With HSE06 hybrid DFT, we obtain for InGa2AsSb2 (I-4m2) a calculated Eg (direct) of 0.400 eV.

With HSE06+D3(BJ), we obtain for 3R-MoSe2 (+1.5% uniaxial deformation along [11-20], cell otherwise fixed) a calculated Eg (direct) of 1.817 eV. In experiments on unstrained MoSe2 (P63/mmc), the smallest direct gap is 1.54 eV (spectroscopic ellipsometry).